DFT results

| crystal | space group | system | method | remark | result | expt. |
|---|---|---|---|---|---|---|
| tetragonal Si3Ge | P-4m2, No. 115 | - | DFT (PBEsol) | - | ρ 3.136 g/cc; average distance from each atom to its closest neighbor 2.372 angstrom; average distance from Si to its 4 nearest neighbors 2.375 angstrom; average distance from Ge to its 4 nearest neighbors 2.398 angstrom | - |
| SrAu5 | P6/mmm | neutral Au vacancy (6-fold site), 36-atom cell | DFT (PBEsol) | - | density of states within about 0.4 eV of the Fermi energy 0.346 states/eV per atom | - |
| tetragonal CsPbBr2Cl | P4/mmm, No. 123 | - | DFT (PBE) | - | enthalpy of formation -1.45 eV per atom | - |
| HfTiN2Br2 | P21/m | - | PBE+D3(BJ) | - | average distance from Br to its 2 nearest neighbors 2.671 angstrom | - |
| RuRhAl2 | P4/mmm | - | r2SCAN meta-GGA | - | cell volume per atom 13.2 Å^3/atom | - |
| tetragonal SnGeS4 | I41/a, No. 88 | sheet, 1 layer | PBE+D3(BJ) | - | electron band mass 0.32 mₑ | - |
| W | Im-3m | (111) surface, 4.6 Å film | RPBE | doubtful | work function Φ 3.80 eV | work function = 4.6 eV ((111) face, clean substrate before CO adsorption) |
| tetragonal Ba2ZrPbO6 | P4/mmm, No. 123 | - | DFT (PBE) | doubtful | directional harmonic mean hole mass ⟨1/m_h*⟩⁻¹ 1.999 mₑ | - |
| Ag3Sn | - | (100) film, about 7 Å thick, with Cu for the outermost Ag | DFT (PBE) | - | density of states within about 0.2 eV of the Fermi energy 0.404 states/eV per atom | - |
| GaAl3Sb4 | R3m | (11-20) surface, 8.8 Å film | DFT (PBE) | - | VBM depth below vacuum 4.78 eV | - |
| rhombohedral ZnSnO3 | R32, No. 155 | - | rigid-ion Morse (force field) | - | VRH shear modulus G 75.76 GPa; modulus of elasticity (Hill average) 196.3 GPa; elastic constant C11 269.1 GPa; elastic constant C12 112.9 GPa; elastic constant C13 97.94 GPa; elastic constant C33 286.0 GPa | - |
| InAlGa2As3Sb | Cm | - | r2SCAN meta-GGA | - | ρ 5.081 g/cc; average distance from each atom to its closest neighbor 2.496 angstrom; unit-cell parameter a 13.87 angstrom; unit-cell parameter b 4.166 angstrom; unit-cell edge length c 7.212 angstrom; cell angle beta (conventional cell) 99.98 ° | - |
| tetragonal Ta3Mo3N4 | P4mm, No. 99 | O_N (site 4 of 4), 25% O | AM05+U | - | density of states within about 0.4 eV of the Fermi energy 0.314 states/eV per atom | - |
| tetragonal CsAuI3 perovskite | - | - | DFT (PBE) | - | cell volume per atom 44.9 Å^3/atom | volume = 41.49 Å³/atom (297 K, diffraction) |
| rhombohedral ScAlO3 | R32, No. 155 | Ge_Al, 1 in 8 | DFT (PBEsol) | - | substitutional energy 5.17 eV | - |
| MgTa2O6 | P42/mnm | - | DFT-LDA | - | computed direct band gap 2.867 eV | band gap = 4.28 eV (absorption edge in optical transmission) |
| rhombohedral Ga2TeSe | R3m, No. 160 | sheet, 2 layers | PET-MAD-S 1.6+D3(BJ) (machine-learned potential) | - | energy of cleavage 0.30 J m⁻² | - |
| Ga2O3 | - | (100) film, about 12 Å thick, with In for the outermost Ga | DFT (PBEsol) | - | average distance from each atom to its closest neighbor 1.881 angstrom; z_max − z_min of the atomic positions 10.50 angstrom; nearest-neighbour separation between a substitutional atom and the host film 2.090 angstrom | - |
| (110) chalcopyrite-type CuPN2 surface | - | 7.7 Å film | PBE+D4 | doubtful: it includes the strain energy of another functional's geometry | surface energy per unit area 1.93 J m⁻² | - |
| FeNiB2 | - | (010) film, about 7 Å thick (on the ordered crystal's own axes) | DFT (PBE) | - | net magnetic moment μ 0.34 μB per atom | - |
| (010) monoclinic BaSeS surface | Cc, No. 9 | 7.4 Å film | HSE06@PBE | - | computed VBM–CBM gap 2.00 eV | - |
| monoclinic WMoS2Se2 | Pm, No. 6 | sheet, 2 layers | optB88-vdW | - | VBM depth below vacuum 5.36 eV | - |
| hexagonal Nb5MoN6 | P-6m2, No. 187 | Bi_Nb (site 3 of 3), 20% Bi | DFT (PBE) | - | density of states within about 0.4 eV of the Fermi energy 0.430 states/eV per atom | - |
| (110) cubic SrB6 surface | Pm-3m, No. 221 | 5.9 Å film | SCAN | - | work function Φ 4.91 eV | SrB6 (Pm-3m): work function = 2.67 eV (thermionic emitter) |
| rutile (TiO2) | - | neutral F_i, 24-atom cell | DFT (PBEsol) | - | computed width of the largest electronic gap close to E_F 0.880 eV; computed E_gap (HOMO-LUMO) 0.880 eV | undoped TiO2 (rutile, P42/mnm): band gap = 3.0 eV (direct) |
| (100) tetragonal Sc2S2Se surface | I-4m2, No. 119 | 9.4 Å film | r2SCAN meta-GGA | - | surface energy per unit area 0.80 J m⁻² | - |
| monoclinic Mg2GeSiN4 | P21, No. 4 | Fe_Si, 1 in 4 | DFT (PBEsol) | - | computed width of the largest electronic gap close to E_F 0.635 eV; computed E_gap (HOMO-LUMO) 0.146 eV | - |
| monoclinic SnSiO4 | P2, No. 3 | - | MACE-MPA-0 (machine-learned potential) | - | VRH shear modulus G 19.02 GPa; modulus of elasticity (Hill average) 45.35 GPa; polycrystalline Poisson's ratio ν (Hill average) 0.192; polycrystalline P-wave velocity 3.684 km/s; aggregate shear-wave velocity V_S 2.274 km/s; Debye characteristic temperature from elastic data 297.2 K | - |
| (100) orthorhombic TiNbO4 surface | Imm2, No. 44 | 3.9 Å film | r2SCAN meta-GGA | - | work function Φ 3.49 eV | - |
| tetragonal Ta2Si | I4/mcm, No. 140 | Sc_Ta, 1 in 16 | r2SCAN meta-GGA | - | unit-cell parameter a 6.189 angstrom; unit-cell edge length c 5.063 angstrom; average distance from the dopant site to its 15 nearest neighbors 3.034 angstrom; volumetric strain based on volume per atom 0.744 % | - |
| low-cristobalite AlPO4 | - | - | DFT (PBEsol) | - | bulk modulus B 11 GPa | AlPO4 (berlinite, P3121): bulk modulus = 36 GPa (single crystal, isothermal, pressure derivative assumed 4, static compression) |
| (010) monoclinic Si5C2Ge3 surface | Cm, No. 8 | 3.5 Å film | r2SCAN meta-GGA | doubtful: it includes the strain energy of another functional's geometry | surface energy per unit area 0.74 J m⁻² | - |